| compound | symmetry | system | measured | functional | remark | result |
|---|---|---|---|---|---|---|
| Hf2Se3Te3Zr | Cm | uniaxial strain ε = +2% along [010] | - | PBE+D3(BJ) | - | a-axis length 19.71 angstrom; lattice parameter b 3.873 angstrom; unit-cell edge length c 6.374 angstrom; D_calc 7.290 g/cc; average nearest-neighbor distance 2.735 angstrom; minimum distance from Hf to its nearest neighbors 2.660 angstrom |
| bcc Cr | - | - | bulk modulus = 162 GPa (bcc, single crystal, 300 K, adiabatic) | PBEsol | - | bulk modulus B0 285 GPa |
| SeTeW | - | 2D sheet | - | PBEsol | - | E_form -0.3 eV/atom |
| ordered CdW0.5Mo0.5O4 | P2 | uniaxial strain ε = +2.4% along [001] | - | PBEsol | - | largest Mo–ligand distance in the first coordination shell 1.919 angstrom; mean strain normal to the load axis -0.865 % |
| Al4Ga4P5As3 | Cm | - | - | PBE | doubtful | CBM effective mass 0.17 m_e |
| Ir | - | under biaxial strain of +1.5% in the (111) plane, other dimensions fixed | - | SevenNet-0 (machine-learned potential) | - | energy relative to the unstrained structure 13.42 meV per atom; average in-plane stress (tensile positive) 9.520 GPa |
| O4RuTi | P21/c | - | - | r²SCAN | - | D(E) averaged from about 0.4 eV below to about 0.4 eV above EF 0.344 states/eV per atom; spin polarization around the Fermi energy -77.41 %; largest single-site spin moment (m_max) 1.127 Bohr magnetons |
| Ba2O6TaY | P4/mmm | - | - | MACE-MPA-0+D3(BJ) (machine-learned potential) | - | GH 80.59 GPa; polycrystalline Young's modulus (Hill) 202.1 GPa; single-crystal elastic constant C11 243.7 GPa; single-crystal elastic constant C12 99.87 GPa; single-crystal elastic constant C13 70.70 GPa; single-crystal elastic constant C33 262.8 GPa |
| SnSi3 | P3m1 | on the lattice of GeSi3 | - | LDA | - | D(E) averaged from about 0.2 eV below to about 0.2 eV above EF 0.113 states/eV per atom |
| D022 NbAl3 | I4/mmm | +1.2% uniaxial strain along [001] | - | r²SCAN | - | D(E) averaged from about 0.2 eV below to about 0.2 eV above EF 0.118 states/eV per atom; energy relative to the unstrained structure 1.893 meV per atom; uniaxial normal stress (compression negative) 3.288 GPa |
| CdO | Fm-3m | +0.8% uniaxial strain along [110] | unstrained CdO (Fm-3m): volume = 12.94 Å³/atom (diffraction) | PET-OMat-S (machine-learned potential) | - | cell volume per atom 14 Å^3/atom |
| HfPd2Se2Te4 | P3m1 | - | - | PBE | - | theoretical band-gap energy 0.0 eV |
| MgPbSSe | P4/mmm | - | - | PET-OMat-S (machine-learned potential) | - | min. optical phonon freq. at Γ (imag. as negative) -152.0 cm^-1 |
| NbO5Ta | P21/m | - | - | PBEsol | - | minimum distance from Nb to its nearest neighbors 1.793 angstrom; largest Nb–ligand distance in the first coordination shell 2.191 angstrom |
| cubic ClCsO4 | F-43m | uniaxial strain ε = -0.5% along [110] | unstrained ClCsO4 (Pnma): refractive index = 1.479 (at 589 nm) | PBE | - | min. optical phonon freq. at Γ (imag. as negative) 15.53 cm^-1; one-third of the trace of the high-frequency dielectric tensor 2.092; isotropically averaged refractive index n(λ → ∞) 1.446 |
| CdTe | - | (110) plane strained biaxially by -1% | unstrained CdTe (F-43m): volume = 34.01 Å³/atom (diffraction) | PBE | - | cell volume per atom 36 Å^3/atom |
| ordered CuGa0.5Al0.5Se2 | I-4 | uniaxial strain ε = +3% along [100] | - | GLLB-SC | - | CBM effective mass 0.12 m_e |
| AlBi2O6Sc | P4/mmm | - | - | PBE | - | CBM effective mass 0.17 m_e |
| AgAl4Ni3 | Cmmm | (001) plane strained biaxially by +0.75% | - | PBE | - | D(E) averaged from about 0.2 eV below to about 0.2 eV above EF 0.324 states/eV per atom |
| In5Sn | R32 | - | - | r²SCAN | - | cell volume per atom 27 Å^3/atom |
| Cl6K2PbSn | P4/mmm | - | - | LDA | - | CBM effective mass 0.22 m_e |
| CoInNi2Sb | P3m1 | - | - | PBEsol | - | D_calc 9.093 g/cc; average nearest-neighbor distance 2.471 angstrom; a-axis length 4.103 angstrom; unit-cell edge length c 5.171 angstrom; mean distance between the cobalt site and the 11 closest atoms 2.656 angstrom |
| ordered In0.5Ga0.25Al0.25Sb | Pm | - | - | PET-OMAD-S (machine-learned potential) | - | E_form -0.1 eV/atom |
| GeO3Zr | Amm2 | - | - | HSE06@PBE | - | theoretical Eg (direct) 4.241 eV |
| MoNbS8W2 | P-6m2 | - | - | GFN1-xTB (tight binding) | doubtful: it relaxed to a cell whose proportions differ from the given one's by over 8% | D(E) averaged from about 0.4 eV below to about 0.4 eV above EF 0.241 states/eV per atom; GH 27.16 GPa; polycrystalline Young's modulus (Hill) 70.54 GPa; single-crystal elastic constant C11 167.4 GPa; single-crystal elastic constant C12 40.37 GPa; single-crystal elastic constant C13 14.02 GPa |
| α-Co2Si | - | non-spin-polarized | - | PBEsol | doubtful: it includes the strain energy of another functional's geometry | energy difference ΔE relative to the calculation started from ferromagnetic (FM) order 1.04 meV per Co atom |
| MnPdCo2 | P4mm | +1.5% uniaxial strain along [001] | - | PBE | - | mean strain normal to the load axis -0.731 % |
| O6Pb2TaTi | P4/mmm | uniaxial strain ε = -0.5% along [100] | - | TPSS | doubtful | largest single-site spin moment (m_max) 0.440 Bohr magnetons |
| Ba2O6SnZr | P4/mmm | - | BaZr0.5Sn0.5O3 (alloy, Pm-3m): band gap = 4.2 eV (UV-vis diffuse reflectance at room temperature) | WC | - | theoretical band-gap energy 3.1 eV |
| SrAl2TiO6 | R32 | on the lattice of SrAl2ZrO6 | - | PBE | - | average nearest-neighbor distance 1.930 angstrom; mean distance between the titanium site and the 3 closest atoms 1.927 angstrom |
| BaCs2I6Sn | P4/m | - | - | PBEsol | - | a-axis length 8.720 angstrom; unit-cell edge length c 6.549 angstrom; D_calc 4.279 g/cc; average nearest-neighbor distance 3.315 angstrom; minimum distance from I to its nearest neighbors 3.109 angstrom; largest I–ligand distance in the first coordination shell 3.365 angstrom |
| NbSe8W3 | P-6m2 | under biaxial strain of +3% in the (0001) plane, other dimensions fixed | - | GFN1-xTB (tight binding) | without LO-TO splitting | top zone-centre optical mode 295 cm^-1 |